Simulation summary

compound; space group; case; theory; remark; result; measured
B2 AlIr; Pm-3m; (110) face, d_slab = 12.7 Å; DFT (PBE); -; DOS within ~0.2 eV of E_F 0.280 states/eV per atom; -
rock-salt PbSe; Fm-3m; (001) surface, 12.4 Å film; SCAN; -; E_vac − E_CBM 3.48 eV; PbSe (Fm-3m): electron affinity 4.2 eV
cubic InN; -; (110) face, d_slab = 10.7 Å; PET-OMAD-S (machine-learned potential); -; surface energy 1.45 J/m^2; -
Sr2MgReO6; Fm-3m; N substituting for O, 1 in 24; DFT (PBE); doubtful; "DOS within ~0.4 eV of E_F 0.280 states/eV per atom; electron spin polarization in an energy window around E_F 50.89 %"; -
InGaN2; I-42d; (110) surface, 5.1 Å film; HSE06@PBE; -; theoretical VBM–CBM gap 1.49 eV; In0.5Ga0.5N (alloy, wurtzite, P63mc): band gap 1.75 eV (film, 295 K, optical absorption)
orthorhombic Al6As4SbP; C222; -; PET-MAD-S 1.6+D3(BJ) (machine-learned potential); -; "aggregate compressional wave velocity V_P 5.708 km/s; v_t (polycrystal) 3.261 km/s; Debye temperature Θ_D from the average sound velocity 378.5 K"; -
rhombohedral Sb2Se3; R-3m; neutral Sb vacancy, 35-atom cell, Sb-rich; PBE+D3(BJ); -; defect formation enthalpy ΔH_f 1.87 eV; -
FeCSe3; R-3c; Al substituting for C, 1 in 6; PET-OMat-S (machine-learned potential); -; substitution energy E_sub -3.29 eV; -
w-BN; -; neutral N monovacancy, 48-atom cell, B-rich growth conditions; DFT (r2SCAN); -; defect formation enthalpy ΔH_f 5.54 eV; -
rhombohedral Mo3CP2; R32; Ta dopant on a Mo site, 8.33% Ta doping; DFT (PBEsol); -; DOS within ~0.4 eV of E_F 0.406 states/eV per atom; -
Cr5Te5S3; Cm; -; DFT (r2SCAN); doubtful: it includes the strain energy of another functional's geometry; E_f -0.61 eV atom⁻¹; -
Co; -; film with its surfaces parallel to the (0001) planes, approximately 12 Å thick; DFT (PBE); -; "DOS within ~0.2 eV of E_F 0.867 states/eV per atom; electron spin polarization in an energy window around E_F -65.09 %; maximum local spin moment 1.732 μ_B"; -
rhombohedral Si2CGe; R3m; (11-20) face, d_slab = 6.7 Å; DFT (PBEsol); doubtful: the cells may differ in a second way, such as a distortion that only some of them made, so their differences needn't come from the stated change; surface energy 0.74 J/m^2; -
laurionite-type HPbOBr; -; -; DFT (LDA); -; theoretical VBM–CBM gap 2.95 eV; -
CaPbF4; R-3m; Sb substituting for Pb, under -1% of biaxial strain in the (0001) plane ({111} on the underlying cubic axes), 1 in 4; DFT (PBEsol); -; "lattice parameter a 3.971 Å; length of lattice vector c 19.90 Å; mean distance between the dopant and its 8 nearest neighbours 2.499 Å; ΔV_atom/V_atom 0.259 %"; -
ScCl3; -; Te substituting for Cl in a sheet, 1 in 24; hybrid DFT (HSE06); -; "theoretical electronic gap between occupied and empty levels 1.954 eV; total spin moment per cell 1 μ_B; maximum local spin moment 0.505 μ_B"; -
NbMo3Se8; Pmm2; Cl substituting for Se (site 3 of 4), 1 in 16; GFN1-xTB (tight binding); -; DOS within ~0.4 eV of E_F 0.403 states/eV per atom; -
tetragonal Ti2ZrHfN4; I4/mmm; Ta dopant on a Hf site, sublattice concentration 1/4; DFT (PBEsol); -; DOS within ~0.4 eV of E_F 0.416 states/eV per atom; -
Mg2Cu3Ag; R-3m; -; EAM (force field); doubtful: the cell and its end members may not have kept one structure; ΔH_mix relative to MgCu2 (Fd-3m) and MgAg2 (Fd-3m) 10.98 meV/atom; -
trigonal Se; P3_121; neutral Li at an interstitial site, biaxially strained by +3% in the (0001) plane, supercell of 27 atoms, pure-element chemical potentials; DFT (LDA); doubtful: it includes the strain energy of another functional's geometry; defect formation enthalpy ΔH_f -1.07 eV; -
trigonal ordered Sc0.5Al0.5N; P3m1; -; DFT (LDA); -; "theoretical max. energy gap near E_F 3.065 eV; theoretical electronic gap between occupied and empty levels 3.065 eV"; -
ordered Hf0.5Zr0.5O2; -; film with its surfaces parallel to the (010) planes, ~10 Å thick, indexed on the ordered crystal's axes, outermost O replaced by S; HSE06@PBE; -; E_vac − E_CBM 3.96 eV; -
monoclinic SnHfO4; P2_1/c; (001) face, d_slab = 10.8 Å; DFT (PBEsol); -; ionization energy 6.71 eV; -
diamond-cubic Ge; -; (001) face, 7.2 Å thick hydrogen-passivated film; DFT (PBE); -; E_surf with the bulk solid and H2 molecules as reference states 0.604 J/m^2; -